Calculated properties

When Ta2NiPtSi2 (P-4m2) is calculated with PBEsol, the mean atomic volume is 16.1 Å3/atom.
We ran r²SCAN on Cd_V in rutile O2V (1 in every 8 substituted) and found that its electronic DOS in a window of about ±0.4 eV centered on the Fermi energy is 0.233 states/eV per atom, its spin polarisation of the electronic states near the Fermi level is 96.22 %, its total spin magnetic moment of the cell is 5 Bohr magnetons and its max. atomic spin moment m_s is 1.349 Bohr magnetons.
We ran HSE12s on Bi2Te3-type In2Te3 and found that its electronic DOS in a window of about ±0.4 eV centered on the Fermi energy is 0.225 states/eV per atom.
We ran r²SCAN on BaF6SnV (P1) and found that its max. atomic spin moment m_s is 2.633 Bohr magnetons.
We ran PBEsol on Co_Fe in Cs2F6FeRb (Fm-3m) (1 in every 4 substituted) and found that its energy of substitution is 1.80 eV.
When Si2Ti (Cmcm) is measured, a = 3.55, b = 13.49, c = 3.55 Å (film, X-ray diffraction, on the paper's own axes). When C49 Si2Ti (Cmcm) is calculated with r²SCAN, the lattice parameter a is 3.530 angstrom, the lattice constant b is 13.50 angstrom and the unit-cell parameter c is 3.565 angstrom.
When the (110) surface of Mn2Al (I4/mmm) (9.7 Å film) is calculated with LDA, the work function is 4.88 eV.
When v_N^× (next to 1 Mg and 3 Sc) in MgN8Sc6Sn (P-42m) (relative to the pure elements, supercell of 32 atoms) is calculated with MS1 (remark: doubtful: it includes the strain energy of another functional's geometry), the formation energy E_f is 3.77 eV.
We ran HSE06 on Br substituting for Te in Pt2Se3Te (P2/m) (1 in 4) (remark: doubtful: it includes the strain energy of another functional's geometry) and found that its energy of substitution is 0.82 eV.
When Ga2In3N6Sc (P3m1) is calculated with r2SCAN+D3(BJ)-ATM, the calculated max. energy gap near E_F is 1.060 eV and the calculated HOMO-LUMO energy gap ΔE_HL is 1.060 eV.
We ran LDA on CoIrTa (P63/mmc) and found that its formation energy per atom is -0.51 eV atom⁻¹.
When LaCoN3 (C2/m) is calculated with PET-MAD-S 1.6+D3(BJ) (machine-learned potential), the mean atomic volume is 15.0 Å3/atom.
When Cd2Hg (I4/mmm) is measured, a = 3.965, c = 8.607 Å (MoSi2 type). When Cd2Hg (I4/mmm) is calculated with r²SCAN, the lattice parameter a is 3.978 angstrom, the unit-cell parameter c is 8.669 angstrom, the theoretical density is 10.30 g/cm3, the mean nearest-neighbour distance is 2.886 angstrom and the minimum distance between any two atoms is 2.881 angstrom.
We ran PET-MAD-S 1.6 (machine-learned potential) on the (001) facet of AuHfNTi (Cmcm) (6.4 Å thick film) and found that its surface energy σ is 1.90 J m-2.
We ran PBEsol on Sc substituting for Cu in CuPN2 (I-42d) (1 in 8) and found that its total spin magnetic moment of the cell is 0.085 Bohr magnetons and its max. atomic spin moment m_s is 0.028 Bohr magnetons.
When Nb substituting for Ti (3-fold site) in Ti2WC2 (R3m) (1 in 14) is calculated with HSE06, the energy of substitution is 0.44 eV.